First-principles data

[r²SCAN] K3Si3B2O10Br (#5): net spin moment = 0.00 μB/atom
[r2SCAN+rVV10] KAg2P (#70): theoretical density = 4.03 g/cc, signed distance to the hull of all other phases (positive above) = 192 meV/atom, cohesive energy = 2.81 eV atom⁻¹
[r2SCAN+rVV10 with independent particles and r2SCAN+rVV10's gap, at long wavelengths] Cd2SnSiP4 (#82): static birefringence Δn (IPA) = 0.004, zero-frequency IPA refractive index n(0) = 3.23
[r2SCAN, of the electrons alone, at long wavelengths] BiP3O9 (#14): index of refraction = 1.736, Δn = 0.034
[HSE] TlFeS2 (#119): computed E_g (direct) = 2.10 eV
[r2SCAN with independent particles and HSE06's gap, where absorption reaches 1 per μm] ilmenite-type ZnGeO3, gap: HSE06, wavelength: 589, thickness: 500 (remark: by direct transitions alone, 0.36 eV above the indirect gap): E(α = 1 μm⁻¹) = 4.79 eV
[an independent-particle absorption spectrum (r2SCAN, shifted to HSE06's gap)] KWSbO6 (#74): birefringence Δn at 589 nm = 0.077, 589 nm refractive index = 2.04, computed offset of the absorption edge above E_g = 0.11 eV
[r²SCAN] Rb2SnP2 (#72): heat of formation = -0.48 eV atom⁻¹
[PBEsol, Reuss's bound at 300 K] ZrCuSiP (#129): PBEsol Reuss bulk modulus K_R at 300 K = 146 GPa
[r²SCAN] Na2(ClO4)Cl (#129): static k value = 4.9
[r²SCAN] LuAuGe (#186): heat of formation = -0.82 eV atom⁻¹
[r2SCAN+rVV10] GeS (Cmc21): theoretical density = 4.23 g/cc, signed distance to the hull of all other phases (positive above) = 101 meV/atom, cohesive energy = 3.77 eV atom⁻¹ [lab value: GeS (Pnma): cohesive energy 715 kJ/mol, or 3.71 eV per atom (heats of formation); GeS (amorphous): density 3.31 g/cm³ (freshly precipitated powder)]
[optB86b-vdW] RuOsO2Br4 (C2/m): theoretical density = 6.42 g/cc, total density of states (TDOS) at E_F = 0.253 per eV per atom
[r²SCAN] Ga2AsSeBr (Pmn21): average electron effective mass = 0.20 m_0
[r²SCAN] LiNiAlSi (F-43m): line resistivity at 8 nm linewidth and 300 K (square cross-section, r2SCAN) = 33.7 μΩ cm
[HSE] Tl3BiF6 (#146): computed E_g (direct) = 4.79 eV
[r2SCAN+rVV10] monoclinic ZnSiO3 pyroxene: volume = 10.9 Å³/atom [lab value: volume 11.05 Å³/atom (diffraction)]
[r²SCAN] Li8AlN (#156): heat of formation = -0.28 eV atom⁻¹
[r²SCAN] B2 YIn (#221): volume = 26.5 Å³/atom [lab value: volume 27.65 Å³/atom (diffraction)]
[r2SCAN, harmonic] RaAcPt2 (#11): r2SCAN wavenumber of the lowest Γ-point optical phonon (negative when imaginary) = 42 1/cm, highest q = 0 phonon frequency from the analytic part of the r2SCAN dynamical matrix = 112 1/cm, r2SCAN frequency of the softest cell-doubling mode (imaginary shown as negative) = 22 1/cm, frequency of the leading phonon instability in r²SCAN (negative, 0 if no mode is unstable) = 0 1/cm, highest lattice vibrational frequency from the r2SCAN meta-GGA = 116 1/cm, centre of gravity of the r²SCAN vibrational density of states = 67 1/cm
[r²SCAN] RePtB (P-6m2): theoretical density = 17.92 g/cc, signed distance to the hull of all other phases (positive above) = 65 meV/atom, cohesive energy = 6.74 eV atom⁻¹, total density of states (TDOS) at E_F = 0.56 per eV per atom
[r2SCAN+rVV10] ordered W0.5Mo0.5O3 (#1): volume = 13.4 Å³/atom
[HSE] cubic Ca2Si: electronic contribution to the dielectric constant = 9.26, lowest zone-center optical phonon frequency = 195 1/cm, highest optical phonon frequency for q → 0 including the nonanalytic term = 290 1/cm
[r²SCAN] CaC2-type BaO2: electronic part of the relative permittivity at the r²SCAN level = 3.38
[r2SCAN+rVV10] Cs2BiInBr6 (#87): average electron effective mass = 0.21 m_0
[HSE] Ag2WO4 (#157): computed E_g (direct) = 3.58 eV [lab value: Ag2WO4 (Fd-3m): band gap 3.21 eV (powder, diffuse reflectance)]
[r²SCAN] CsCl-type CsF (#221): net spin moment = 0.00 μB/atom
[r²SCAN] α-Na2UO4, temperature: 300: four-phonon contribution to the total scattering rate of heat-carrying phonons at 300 K (BTE, r2SCAN) = 15 %, phonon MFP at 50% of cumulative κ_L at 300 K from the Boltzmann transport equation with r2SCAN = 14.0 nm
[r2SCAN+rVV10] BiI2Br (Immm): theoretical density = 5.63 g/cc, signed distance to the hull of all other phases (positive above) = 45 meV/atom, cohesive energy = 2.30 eV atom⁻¹
[r2SCANh] NaFeSe2 (#122): E_g (r2SCANh) = 1.96 eV, r²SCANh direct–fundamental gap difference = 0.27 eV
[r2SCAN+rVV10] KBrO3 (#160): heat of formation = -0.72 eV atom⁻¹ [lab value: formation enthalpy -360.2 kJ/mol (298 K)]
[r2SCAN+rVV10] OsZn2H6 (Fm-3m): volume = 7.6 Å³/atom